Calculated properties

WMoAl₁₀ intermetallic (space group P312); DFT (PBE); cell length a: 4.912 Å; cell parameter along the c axis: 8.885 Å; theoretical density: 4.916 g/cm^3; mean nearest-neighbor separation: 2.754 Å; min. Mo–1NN distance: 2.750 Å; d_max from Mo to its first coordination shell: 2.836 Å
Ni₂Cu₃ intermetallic (space group C2/m), -0.75% biaxial strain in the (100) plane; DFT (PBEsol); cell length a: 8.263 Å; lattice parameter b: 2.466 Å; cell parameter along the c axis: 6.048 Å; theoretical density: 9.471 g/cm^3; mean nearest-neighbor separation: 2.443 Å; min. Ni–1NN distance: 2.429 Å
yttrium aluminum nitride (Y₂AlN₃) (space group P3̄m1), at 8 GPa; DFT (r2SCAN); cell length a: 3.253 Å; cell parameter along the c axis: 7.867 Å; theoretical density: 5.684 g/cm^3; mean nearest-neighbor separation: 2.262 Å; mean Y-site bond distance (CN = 6): 2.356 Å
Ba4Zr2SnPbO12 (space group I4/mmm); DFT (PBEsol); cell length a: 5.939 Å; cell parameter along the c axis: 16.67 Å; theoretical density: 7.057 g/cm^3; mean nearest-neighbor separation: 2.250 Å; min. Ba–1NN distance: 2.953 Å; d_max from Ba to its first coordination shell: 2.970 Å
Cu4Ag2GaSn (space group Amm2), +2% biaxial strain in the (010) plane; DFT (r2SCAN); cell length a: 4.369 Å; lattice parameter b: 6.003 Å; cell parameter along the c axis: 9.055 Å; theoretical density: 9.206 g/cm^3; mean nearest-neighbor separation: 2.606 Å; min. Ag–1NN distance: 2.599 Å
hafnium zirconium titanium silicide (HfZrTi₂Si₈) (space group Amm2), -1% biaxial strain in the (001) plane; DFT (r2SCAN); cell length a: 7.145 Å; lattice parameter b: 3.562 Å; cell parameter along the c axis: 14.28 Å; theoretical density: 5.391 g/cm^3; mean nearest-neighbor separation: 2.506 Å; min. Ti–1NN distance: 2.585 Å
suzukiite (BaVSi₂O₇); PBE+U; cell length a: 5.423 Å; lattice parameter b: 15.47 Å; cell parameter along the c axis: 7.176 Å
AgNi (space group P4/mmm), -2.4% uniaxial strain along [001]; DFT (PBEsol); cell length a: 2.723 Å; cell parameter along the c axis: 3.613 Å; theoretical density: 10.32 g/cm^3; mean nearest-neighbor separation: 2.640 Å; min. Ni–1NN distance: 2.640 Å; d_max from Ni to its first coordination shell: 2.723 Å
LuHf2Zr (space group Pmm2); DFT (PBEsol); cell length a: 3.220 Å; lattice parameter b: 5.077 Å; cell parameter along the c axis: 5.597 Å; theoretical density: 11.31 g/cm^3; mean nearest-neighbor separation: 3.133 Å
Eu₂Pt₉Ga intermetallic (space group Cmmm); PBE+U; cell length a: 5.531 Å; lattice parameter b: 9.284 Å; cell parameter along the c axis: 8.825 Å
Ruddlesden-Popper Ba2SnO4 (space group I4/mmm), +3% biaxial strain in the (001) plane; DFT (PBEsol); cell length a: 4.288 Å; cell parameter along the c axis: 13.01 Å; theoretical density: 6.348 g/cm^3; mean nearest-neighbor separation: 2.229 Å; min. O–1NN distance: 2.043 Å; d_max from O to its first coordination shell: 2.144 Å; vs experiment: Ba2SnO4 (I4/mmm): density = 6.4 g/cm³ (nanostructure, experimental, nanocrystalline powder, hydrostatic in toluene); unstrained Ba2SnO4 (I4/mmm): a = 4.143 Å (neutron powder diffraction)
Cr3V3C4 (space group P-3m1), at 5 GPa; DFT (PBEsol); cell length a: 2.884 Å; cell parameter along the c axis: 13.32 Å; theoretical density: 6.176 g/cm^3; mean nearest-neighbor separation: 1.960 Å; mean radius of the first coordination shell around the vanadium site: 2.015 Å